cubic CuFr₂I₆Mo (space group Fm3̄m, #225) was studied in BEEF-vdW (remark: not the ground state; without LO-TO splitting), where its top zone-centre optical mode equals 147 1/cm.

Within HSE, YScAuAg (space group F-43m) is found to have a density of states within about 0.2 eV of the Fermi energy of 0.518 states/eV per atom and an avg. Fermi velocity v_F of 5.796 10⁵ m/s.

Pb2CdSnSe4 (space group R3m) was studied in MACE-MPA-0 (machine-learned potential), where its lowest optical phonon frequency at Γ (imaginary shown as negative) equals 37.76 1/cm.

tetragonal As₄GaIn₃ (space group P4̄m2, #115) was studied in LC-ωPBE, where its computed minimum direct band gap equals 5.050 eV. In experiments on As4GaIn3 (alloy, F-43m), the band gap is 0.57 eV (13 K, photoluminescence).

Within GGA-PBEsol, tetragonal BiInO₂Sc (space group I4mm, #107) ((001) in-plane biaxial strain of -2.4%) is found to have a lowest optical phonon frequency at Γ (imaginary shown as negative) of 23.22 1/cm.

Within PET-OMat-S (machine-learned potential), TlCu2InCl6 (space group R-3) (at 1 GPa) (remark: without LO-TO splitting) is found to have a top zone-centre optical mode of 279 1/cm.

CuSiPS (space group R3m) was studied in GGA-PBEsol (remark: doubtful), where its isotropic average of the lattice thermal conductivity tensor at 300 K equals 20.64 W/(m·K), its lattice thermal conductivity κ_L along c at 300 K equals 15.18 W/(m·K) and its isotropic average of the lattice thermal conductivity tensor at 300 K in the absence of isotopic disorder equals 20.93 W/(m·K).

trigonal MoS₃SeW (space group P3m1, #156) (+3.6% [0001] uniaxial strain) was studied in HSE06+D3(BJ), where its computed minimum direct band gap equals 1.469 eV.

Within PBE0, triclinic Ca₃Ge₂SnTe₆ (space group P1, #1) (remark: doubtful: it includes the strain energy of another functional's geometry) is found to have a mixing enthalpy with respect to Pm CaGeTe₂ and Pm CaSnTe₂ of 2.392 meV per atom.

Within HSE, orthorhombic CuPbSeTe (space group Amm2, #38) is found to have a density of states within about 0.4 eV of the Fermi energy of 0.383 states/eV per atom.

monoclinic indium sesquioxide (space group C2/m, #12) (-1.5% [100] uniaxial strain) was studied in HSE, where its lowest optical phonon frequency at Γ (imaginary shown as negative) equals 57.11 1/cm.

Within r²SCAN, wurtzite cadmium(II) selenide (space group P6₃mc, #186) (remark: doubtful) is found to have a mean high-frequency relative permittivity of 6.402, an isotropic average of the lattice thermal conductivity tensor at 300 K of 7.751 W/(m·K), a lattice thermal conductivity perpendicular to the c axis at 300 K of 7.490 W/(m·K), a lattice thermal conductivity κ_L along c at 300 K of 8.273 W/(m·K), an isotropic average of the lattice thermal conductivity tensor at 300 K in the absence of isotopic disorder of 7.943 W/(m·K) and a static refractive index n(0) averaged over directions of 2.530. In the lab, CdSe (P63mc) shows an electronic permittivity of 5.8 (wurtzite), a thermal conductivity of 6.2 W/(m K) (wurtzite, single crystal), a thermal conductivity of 6.2 W/(m K) (hexagonal, point group 6mm, single crystal, in the basal plane, 293 K), a thermal conductivity of 6.9 W/(m K) (hexagonal, single crystal, along c, undoped) and a refractive index of 2.5 (infrared transparency range).

Within vdW-DF3-opt1, Ba6ZrSe2S6 (space group Fm-3m) is found to have a computed energy band gap of 2.07 eV.

Within N12, trigonal Cd₂MgO₃ (space group P3̄m1, #164) ((0001) in-plane biaxial strain of +0.75%) is found to have a strain energy of 0.802 meV per atom and an average in-plane stress (σ_xx + σ_yy)/2 (tensile > 0) of 1.740 GPa.

Within HSE, half-Heusler MgAuSn (space group F-43m) is found to have a ΔE_f of -0.45 eV per atom.

trigonal Bi₄S₃Sb₂ (space group P3̄m1, #164) was studied in PET-MAD-S 1.6+D3(BJ) (machine-learned potential), where its cell volume per atom equals 28.0 Å³/atom.

Within r²SCAN, rhombohedral H₄TeY₂ (space group R3̄m, #166) (remark: doubtful) is found to have a harmonic mean of the directional hole effective masses of 0.157 m_0.

rhombohedral K₃RbSeTe (space group R3m, #160) was studied in MACE-MPA-0 (machine-learned potential), where its ΔE_f equals -1.06 eV per atom.

Within r²SCAN, monoclinic HgMgSe₂ (space group Cm, #8) (at 4 gigapascals) (remark: without LO-TO splitting) is found to have a top zone-centre optical mode of 322 1/cm.

Within r²SCAN, tetragonal Sc₂Te (space group I4/mmm, #139) ((001) in-plane biaxial strain of -1.5%) is found to have a (001) out-of-plane strain of 1.112 %.

Within SevenNet-0 (machine-learned potential), Zn2HgO3 (space group R-3m) is found to have a G_Hill of 14.97 GPa, an E_VRH of 43.11 GPa, an elastic stiffness coefficient c11 of 127.3 GPa, an elastic stiffness coefficient c12 of 110.0 GPa, an elastic stiffness coefficient c13 of 86.85 GPa and an elastic stiffness coefficient c33 of 308.9 GPa.

Within PET-OMAD-S (machine-learned potential), Heusler HfRu2Sn (space group Fm-3m) is found to have an aggregate compressional wave velocity V_P of 5.336 km s⁻¹, a transverse elastic wave velocity in the polycrystal of 3.063 km s⁻¹ and a Debye temperature from elastic constants of 400.9 K.

rhombohedral CdMgO₂ (space group R3m, #160) was studied in SOGGA (remark: doubtful), where its harmonic mean of the directional hole effective masses equals 0.543 m_0.

trigonal As₃B₄Ga₂Sb₃ (space group P3m1, #156) was studied in WC (remark: doubtful: it includes the strain energy of another functional's geometry), where its ΔE_f equals 0.15 eV per atom.